DFT results

Crystal	Space group	System	Method	Volume [Å³/atom]	experiment
chalcopyrite AgGaSe₂	-	-	WC	24.5	volume 24.26 Å³/atom (diffraction)
Ra₂ZrSnO₆	#225	biaxially strained by +2% in the (001) plane	GGA-PBEsol	15.1	-
HgCd₄SSe₄	#160	-	GGA-PBEsol	27.6	-
RbInSe	#63	-	GGA-PBEsol	32.9	-